Simulation summary

Formula & Space group & System & Theory & Result & experimental value \\
\hline
pseudobrookite-type aluminum titanate & - & -2% uniaxial strain along [001] & vdW-DF-C09 & calculated direct gap E$_{g}$,dir 3.296 eV & - \\
Cd2TiSe2S2 & Fmm2 & on the lattice of Cd2SnSe2S2 & HSE06 & calculated direct gap E$_{g}$,dir 2.548 eV & - \\
ordered Mg$_{0.5}$Zn$_{0.5}$Se & P3m1 & - & B1WC & calculated direct gap E$_{g}$,dir 2.611 eV & - \\
BaBi2Al2O7 & R32 & +1.5% biaxial strain in the (0001) plane & HSE06 & calculated direct gap E$_{g}$,dir 4.784 eV; strain energy per atom 3.558 meV/atom; direction-averaged in-plane stress σ$_{ip}$ (positive for tension) 2.106 GPa & - \\
Rb$_{2}$KTcO$_{4}$ & I$\bar{4}$ & at 5 GPa & PBEsol & calculated direct gap E$_{g}$,dir 1.251 eV & - \\
barium hexafluorostannate & R$\bar{3}$m & - & PBEsol & calculated direct gap E$_{g}$,dir 4.921 eV & - \\
BeO & I4/m & +3% biaxial strain in the (001) plane & PBEsol+D3(BJ) & calculated direct gap E$_{g}$,dir 6.042 eV & unstrained BeO (P63mc): band gap = 10.5 eV \\
HfPtSn$_{2}$S$_{8}$ & C2/m & - & optB88-vdW & calculated direct gap E$_{g}$,dir 0.836 eV & - \\
P$_{2}$OS$_{2}$ & Cmc2$_{1}$ & - & HSE06+D3(BJ) & calculated direct gap E$_{g}$,dir 2.124 eV & - \\
HgP$_{2}$ & Pna2$_{1}$ & -1.5% uniaxial strain along [001] & optB88-vdW & calculated direct gap E$_{g}$,dir 1.345 eV & - \\
NaLi3B2F10 & C2/m & +0.5% biaxial strain in the (001) plane & HSE06 & calculated direct gap E$_{g}$,dir 9.604 eV; strain energy per atom 0.156 meV/atom; direction-averaged in-plane stress σ$_{ip}$ (positive for tension) 0.437 GPa & - \\
copper aluminum diselenide & Pm & at 0.5 GPa & LDA & calculated direct gap E$_{g}$,dir 1.007 eV & CuAlSe2 (I-42d) at ambient pressure: band gap = 2.67 eV (direct) \\
TlSrSCl & R3m & - & HSE06 & calculated direct gap E$_{g}$,dir 3.491 eV; m$_{h}$* (harmonic average over directions) 0.860 mₑ & - \\
CsSnP & R3m & - & PBEsol & calculated direct gap E$_{g}$,dir 0.602 eV & - \\
alpha-V2O5 & Pmmn & +1% biaxial strain in the (001) plane & HSE06 & calculated direct gap E$_{g}$,dir 3.661 eV & unstrained V2O5 (Pmmn): smallest direct gap = 2.3 eV (powder, diffuse reflectance) \\
Sr2AgAuO4 & C2/m & +1% biaxial strain in the (100) plane & DD-RSH-CAM & calculated direct gap E$_{g}$,dir 2.479 eV & - \\